Computed values

ordered Na0.5K0.5H (P4/mmm) | GGA-PBEsol | elastic stiffness constant C44: 13.83 GPa | ν_VRH: 0.197 | aggregate compressional wave velocity VP: 5.046 km/s | shear sound speed (polycrystalline): 3.099 km/s | Debye temperature from elastic constants: 388.3 K
Ti3MoN2 (Imm2) | GGA-PBE | cell volume per atom: 12.6 Å3/atom
hcp Ru(10-10) surface, film thickness 7.0 Å | PET-OMat-S (machine-learned potential) | γ_surf: 2.82 J/m²
FeB-type TiSi(001) surface (Pnma), film thickness 5.0 Å | GGA-PBEsol | γ_surf: 2.64 J/m²
HfSiC2 (P3m1) | PET-MAD-S 1.6+D3(BJ) (machine-learned potential) | elastic stiffness constant C44: 31.66 GPa | ν_VRH: 0.322
HfVH4 (R-3m) | GGA-PBE (remark: doubtful) | net magnetic moment μ: 0.23 Bohr magnetons per atom
WMoSeTe3 (P21/m), 2D slab, 2 ML | HSE06@PBE | ionization energy: 5.01 eV
Zr5CN4 (R-3m) | GGA-PBE | average DOS within approximately ±0.4 eV of the Fermi level: 0.300 states/eV per atom
Li2AgP(0001) surface (P63/mmc), film thickness 3.8 Å | r2SCAN meta-GGA | electron affinity (EA): 1.61 eV
ZnTe(110) surface (F-43m), film thickness 4.4 Å | WC (remark: doubtful: it includes the strain energy of another functional's geometry) | γ_surf: 0.35 J/m²; vs experiment: surface energy = 0.56 J/m² ((110) face, fracture energy, fracture experiments)
IrPtSi2 (Pmn21), Bi substituting for Si (site 1 of 2), 1 in 16 | GGA-PBE | average DOS within approximately ±0.4 eV of the Fermi level: 0.188 states/eV per atom
ZrGeSb(101) surface (P4/nmm), film thickness 13.8 Å | MACE-MPA-0 (machine-learned potential) | γ_surf: 1.05 J/m²
ordered Cd0.5Hg0.5Te (P3m1) | AM05 | heat of formation: -0.27 eV atom⁻¹
zinc-blende TiC (F-43m), (110) surface, 11.7 Å film | GGA-PBE | computed electronic band gap: 0.15 eV
Ga2AsBi (P3m1) | DFT-LDA (remark: doubtful) | isotropic shear modulus μ (Hill approximation): 20.90 GPa | VRH-averaged elastic modulus E: 55.58 GPa | elastic stiffness constant C11: 80.51 GPa | elastic stiffness constant C12: 54.09 GPa | elastic stiffness constant C13: 25.29 GPa | elastic stiffness constant C33: 119.3 GPa
GaSc2AlO6 (R3) | SevenNet-l3i5 (machine-learned potential) | elastic stiffness constant C44: 75.90 GPa | max. Γ phonon freq. (computed cell): 654.3 1/cm | mixing enthalpy with respect to R3 GaAl3O6 and R3 GaSc3O6: 19.45 meV per atom
Y3Th (Pm-3m) | r2SCAN meta-GGA | theoretical density: 6.332 g/cm3 | mean nearest-neighbour (NN) spacing: 3.589 Å | length of lattice vector a: 5.076 Å | mean interatomic distance between thorium and its 12 nearest neighbouring atoms: 3.589 Å | mean interatomic distance between yttrium and its 12 nearest neighbouring atoms: 3.589 Å
NbAs(110) surface (I41md), film thickness 3.6 Å | optB88-vdW | computed electronic band gap: 0.00 eV; vs experiment: bulk NbAs (I41md): band gap = 0 eV (a metal, no gap)
LaSiGeTaO8 (I-4m2) | r2SCAN meta-GGA (remark: doubtful: it includes the strain energy of another functional's geometry) | mixing enthalpy with respect to I-4m2 LaSi2TaO8 and I-4m2 LaGe2TaO8: 14.52 meV per atom
corundum-type In2O3, N substituting for O, dopant: N, 8.33% | r2SCAN meta-GGA | computed max. energy gap near EF: 1.003 eV | computed gap between the highest occupied and lowest unoccupied levels: 1.003 eV; vs experiment: undoped In2O3 (corundum (α), R-3c): optical gap = 3.7 eV
chalcopyrite ZnGeP2 (I-42d), neutral Ge vacancy defect, 32-atom supercell, referenced to the pure elements | GGA-PBEsol | ΔEf: 4.11 eV
SnSi2Ge3 (Imm2) | PBE0@PBE | computed electronic band gap: 1.47 eV
alpha-KBH4(110) surface (F-43m), film thickness 9.5 Å | HSE06+D3(BJ) | computed electronic band gap: 6.43 eV
NbWSe4, 2D slab | DFT-LDA | electron work function: 5.63 eV
TiNbO4(010) surface (Cmmm), film thickness 6.8 Å | r2SCAN meta-GGA | γ_surf: 0.71 J/m²
AlCu (P4/mmm) | PW91 | computed electronic band gap: 0.00 eV; vs experiment: AlCu (body-centered orthorhombic): band gap = 0 eV (metallic, no gap)
SnSSe (Cm), Te substituting for Se (site 1 of 3), 1/9 substitution | PBE+D3(BJ) | length of lattice vector a: 13.58 Å | unit-cell parameter b: 3.770 Å | lattice parameter c: 8.791 Å | ⟨dNN⟩ (dopant site, 3-fold coordination): 2.880 Å | ΔV/V (per-atom volumes): 1.395 %
alpha-cristobalite SiO2 (P41212), Bi substituting for Si, 1 in 8 | GGA-PBE | net spin magnetic moment per cell: 1 μB | max. atomic spin moment ms: 0.285 μB
TiNbC2(11-20) surface (R-3m), film thickness 6.2 Å | r2SCAN meta-GGA | average DOS within approximately ±0.2 eV of the Fermi level: 0.566 states/eV per atom
CuSiO3 (Cm) | r2SCAN meta-GGA | net magnetic moment μ: 0.20 Bohr magnetons per atom
In5AlAs4P2 (Pmm2), Si substituting for In (site 2 of 3), 1/10 substitution | r²SCAN+rVV10 (remark: doubtful: it includes the strain energy of another functional's geometry) | energy of substitution: 1.38 eV
TiGeSi(110) surface (F222), film thickness 8.5 Å | GGA-PBEsol | average DOS within approximately ±0.2 eV of the Fermi level: 0.566 states/eV per atom